First-principles data

HSE06 hybrid DFT run on Li2MgGeO4 (Pmn2_1, #31) finished: calculated direct gap Eg^dir = 5.85 eV [observed: band gap = 5.47 eV (orthorhombic Pmn2_1, powder, 300 K, diffuse reflectance spectroscopy)]